DFT results

trigonal Al3PAs2 (P3m1, no. 156), (0001) plane strained biaxially by +1.2% by PBEsol => computed smallest direct gap 1.938 eV
beta-NaS by HSE06 => computed smallest direct gap 2.368 eV
monoclinic Ta2ScLuO8 (P2, no. 3), -3% [001] uniaxial strain by PBEsol => computed smallest direct gap 4.226 eV
trigonal GeSi5C6 (P3m1, no. 156) by PBE0@PBE => computed smallest direct gap 4.771 eV
β-GeTe by AM05 => computed smallest direct gap 0.186 eV
monoclinic WSSe (Pm, no. 6) by GW (G0W0 from PBE) => computed smallest direct gap 1.559 eV [experiment: WSSe (alloy, P63/mmc): optical gap = 1.77 eV (1 layer, micro-photoluminescence peak)]
orthorhombic SnGe2SiO8 (Pmmm, no. 47), +1% [010] uniaxial strain by HSE06@PBE => computed smallest direct gap 2.905 eV
SnSi5C6 (C2) by LDA => computed smallest direct gap 1.506 eV